HISS run on AlB2-type MnB2 (P6/mmm) finished: density of states within about 0.4 eV of the Fermi level = 0.085 states/eV per atom, largest spin moment on one atom = 3.879 μB; vs experimental value: ordered moment 2.6 μB (powder, for Mn, neutron diffraction)
BEEF-vdW run on LaRu2Ge2N (Fmmm) finished: density of states within about 0.4 eV of the Fermi level = 0.596 states/eV per atom
PBEsol run on orthorhombic Cd5HfMgO8 (Immm) finished: formation energy = -1.70 eV per atom
LDA run on hexagonal ordered Ge0.25Si0.75 (P-6m2), -3% biaxial strain in the (0001) plane finished: energy relative to the unstrained cell = 26.85 meV/atom, mean in-plane stress, positive in tension = -7.363 GPa
OFR2 run on orthorhombic C2HfSc2 (Immm) finished: density of states within about 0.2 eV of the Fermi level = 0.362 states/eV per atom
PBEsol+DMFT run on cubic InMn4Nb (F-43m) finished: largest lasting moment of a d shell in the paramagnet = 2.981 μB, largest instantaneous moment of a d shell = 3.332 μB
PET-MAD-S 1.6 (machine-learned potential) run on Tl2SnZn2Te4 (C2/m) finished: bulk modulus = 22 GPa
SevenNet-l3i5 (machine-learned potential) run on tetragonal CoFe3Mn2 (P4/mmm), at 2.5 GPa finished: volume = 10.8 Å³ per atom
vdW-DF3-opt2 run on BeHgGe2As4 (I-42m) finished: density of states within about 0.2 eV of the Fermi level = 0.084 states/eV per atom
PBEsol run on cubic ordered GaSb0.875P0.125 (F-43m) finished: calculated band gap = 0.00 eV
r²SCAN run on tetragonal GaIrLaN (P4/nmm) finished: formation energy = -0.97 eV per atom
SevenNet-0 (machine-learned potential) run on tetragonal FH2K3 (I4/mmm) finished: shear modulus (Hill average) = 11.39 GPa, Young's modulus (Hill average) = 29.51 GPa, elastic constant C11 = 40.10 GPa, elastic constant C12 = 20.63 GPa, elastic constant C13 = 13.49 GPa, elastic constant C33 = 40.95 GPa
PBEsol run on L12 NiPt3 (remark: doubtful) finished: magnetic moment = 0.32 μB per atom
r²SCAN run on orthorhombic ordered Sn0.5Si0.5HfO4 (Cmmm) finished: density = 7.865 g/cm³, mean distance to the nearest neighbour = 1.910 Å, lattice constant a = 6.556 Å, lattice constant b = 6.600 Å, lattice constant c = 6.165 Å, mean distance from the Hf site to its 6 nearest neighbours = 2.064 Å
SevenNet-l3i5 (machine-learned potential) run on tetragonal Fe2MoNSc (P4/mmm), on the lattice of MoFe2GaN (remark: without LO-TO splitting) finished: highest zone-center phonon = 656 cm⁻¹
PET-OMat-S (machine-learned potential) run on tetragonal PtTa4 (I4/m) finished: bulk modulus = 208 GPa
MACE-MPA-0+D3(BJ) (machine-learned potential) run on rhombohedral Bi2O6PbSn (R3) (remark: doubtful: the cell is unstable against strain in DFT) finished: elastic constant C11 = 136.0 GPa, elastic constant C12 = 127.3 GPa, elastic constant C13 = 59.64 GPa, elastic constant C33 = 69.65 GPa, elastic constant C44 = 26.42 GPa
MGGAC run on tetragonal ordered In0.25Ga0.75Y (P4/mmm) finished: calculated band gap = 0.00 eV
PBEsol run on rhombohedral KN3 (R-3m) finished: hole mass (harmonic mean over directions) = 2.207 m_e, shear modulus (Hill average) = 4.75 GPa, Young's modulus (Hill average) = 13.10 GPa, elastic constant C11 = 22.13 GPa, elastic constant C12 = 10.32 GPa
r²SCAN run on rhombohedral GeSbSi6 (R3) finished: formation energy = 0.26 eV per atom
vdW-DF-cx run on tetragonal ordered Hg0.8Zn0.2S (I-4m2), +1% uniaxial strain along [100] finished: volume = 24.1 Å³ per atom
r²SCAN run on cubic ordered Sr0.75Ca0.25O (Pm-3m) (remark: without LO-TO splitting) finished: highest zone-center phonon = 347 cm⁻¹
SevenNet-l3i5 (machine-learned potential) run on IrRhZnAl (F-43m), -0.8% biaxial strain in the (110) plane finished: lowest optical phonon at the zone centre (negative if imaginary) = 151.9 cm⁻¹
r²SCAN50 run on cubic BaLa2O4 (Fd-3m) finished: volume = 20.3 Å³ per atom
r²SCAN run on trigonal Br6LiRbTe (P312) finished: volume = 36.8 Å³ per atom
r²SCAN+D3(BJ) run on 2H-S2Ta, +1.5% uniaxial strain along [1-100] finished: lowest optical phonon at the zone centre (negative if imaginary) = 25.25 cm⁻¹
B3LYP run on monoclinic PbSeSnTe (C2) finished: volume = 34.9 Å³ per atom
LDA run on trigonal OZr2 (P-3m1) (remark: without LO-TO splitting) finished: highest zone-center phonon = 421 cm⁻¹
SOGGA run on chalcopyrite As2CdGe (I-42d), +3.6% shear strain between [001] and [110] (remark: without LO-TO splitting) finished: highest zone-center phonon = 269 cm⁻¹; vs experimental value: unstrained As2CdGe (I-42d): highest zone-centre phonon 273.7 cm⁻¹ (room-temperature micro-Raman)
vdW-DF2 run on Sr3Ag2PdZn3Ga3 (Cm) finished: density of states within about 0.4 eV of the Fermi level = 0.556 states/eV per atom
r²SCAN run on rhombohedral AgErTe2 (R-3m) (remark: doubtful: the cell isn't fully relaxed) finished: magnetic moment = 0.74 μB per atom
PET-OMat-S (machine-learned potential) run on CaYPt2 (P4/mmm), +1.5% uniaxial strain along [001] (remark: without LO-TO splitting) finished: highest zone-center phonon = 216 cm⁻¹